Calculated properties

| Crystal | Symmetry | System | Theory | Remark | Result | expt. |
|---|---|---|---|---|---|---|
| LiBr | - | free-standing 2D crystal, in-plane strain: +1.6%, biaxial | HSE06@PBE | - | calculated band-gap energy 6.36 eV | - |
| ZnMgO2 | P3m1, no. 156 | ordered P3m1 structure with 33% unlike-atom pairs | MACE-MPA-0 (machine-learned potential) | - | E_f -2.16 eV atom⁻¹ | - |
| HfZrO4 | P-4m2, no. 115 | P = 9 GPa | DFT-r2SCAN | - | conduction-band effective mass 0.85 m_e | - |
| Ni3Fe2Mn | P4/mmm, no. 123 | biaxially strained by +1% in the (001) plane | DFT-PBE | doubtful | strain energy -1.646 meV/atom; mean in-plane stress (negative in compression) -2.881 GPa | - |
| Al2TeS | Fmmm, no. 69 | P = 1 GPa | DFT-r2SCAN | - | atomic volume 24.8 Å³ per atom | - |
| alpha-MgCl2 | R-3m, no. 166 | - | HSE06@PBE | - | calculated band-gap energy 6.96 eV | band gap 9.2 eV |
| Cd8S5Se3 | Pm, no. 6 | - | DFT (LDA) | - | minimum first-shell coordination distance d_min of Se 2.586 Å; distance from selenium to the furthest atom in its first coordination sphere 2.613 Å | - |
| Nb2TaC3 | Immm, no. 71 | - | DFT-PBE | - | E_f -0.65 eV atom⁻¹ | - |
| Zn3Cd2Mg2S7 | R3m, no. 160 | - | DFT-PBE | - | E_f -0.91 eV atom⁻¹ | - |
| Ga4PSb3 | Pmm2, no. 25 | lattice parameters set to In4PSb3 values | DFT-PBEsol | - | Debye temperature (elastic) 240.1 K | - |
| ZnMn | Pm-3m, no. 221 | - | DFT-PBEsol | - | density of electronic states g(E) within roughly 0.2 eV on either side of the Fermi level 0.511 states/eV per atom; average Fermi velocity 3.078 10⁵ m/s; spin polarization near EF -49.77 %; elastic stiffness c11 143.5 GPa; elastic stiffness c12 129.4 GPa; elastic stiffness c44 122.5 GPa | - |
| NbFePb2O6 | P4/mmm, no. 123 | biaxially strained by -1.2% in the (001) plane | CHGNet 0.3.0 (machine-learned potential) | not the ground state | strain energy 3.632 meV/atom; mean in-plane stress (negative in compression) -3.770 GPa | - |
| CuPt-ordered AlGaAs2 | - | P = 0.5 GPa | GFN1-xTB (tight binding) | - | atomic volume 22.6 Å³ per atom | - |
| ZnCa2O3 | P-6m2, no. 187 | - | DFT-PBEsol | - | E_f -2.34 eV atom⁻¹ | - |
| MnHg2Te3 | Cm | +4.5% shear strain between [010] and [001] | HSEsol | - | max. atomic spin moment ms 4.384 μ_B | - |
| rhombohedral perovskite NbKO3 | - | - | DFT-PBEsol | - | atomic volume 12.8 Å³ per atom | NbKO3 (P4mm): volume 12.98 Å³/atom (diffraction) |